DFT results

When La3CuO2S3 [Pnma] is calculated with DFT (r2SCAN), the mean Bader charge (La) is 2.00 e, the mean Bader charge (Cu) is 0.45 e, the mean Bader charge (O) is -1.34 e and the mean Bader charge (S) is -1.25 e.
We ran DFT (r2SCAN) on yttrium molybdate [C2/c] and found that its volume is 13.4 Å³ per atom. When Y2Mo3O12 (P-421m) is measured, the volume is 16.54 Å³/atom (293 K, diffraction).
When C12H16N2O3 [P-1] is calculated with r2SCAN+rVV10, the energy of formation is -0.21 eV per atom.
When Hf2InN [R-3m] is calculated with DFT (r2SCAN), the plasma frequency is 4.25 eV, the rms Fermi velocity is 5.82 ×10⁵ m/s, the resistivity times mean free path is 16.9 ×10⁻¹⁶ Ω m², the lowest plasma frequency is 4.14 eV, the highest plasma frequency is 4.30 eV and the resistivity times mean free path along best axis is 16.6 ×10⁻¹⁶ Ω m².
When Zn2In3 [P63/mmc] is calculated with DFT (r2SCAN), the unscreened plasma energy of free electrons is 6.70 eV, the least unscreened plasma energy over polarisations is 6.50 eV, the lowest plasmon is 11.26 eV, the plasmonic quality −ε1/ε2 at 633 nm is 1.5, the sunlight absorbed by an opaque piece is 16 % and the daylight through a 10 nm film is 14 %.
We ran DFT (r2SCAN) on Cu2MgIn2S5 [Cm] and found that its mean Bader basin volume (Cu) is 14.4 Å³, its mean Bader basin volume (Mg) is 6.3 Å³, its mean Bader basin volume (In) is 18.9 Å³ and its mean Bader basin volume (S) is 28.5 Å³.
When Mg2RhPt9 [P4/mmm] is calculated with DFT (r2SCAN), the states at Fermi level with spin-orbit coupling is 0.89 per eV per atom and the cohesive energy with spin-orbit coupling is 4.99 eV/atom.
We ran DFT (r2SCAN) on Y4Pd3Al16 [P4/mmm] and found that its volume is 18.4 Å³ per atom.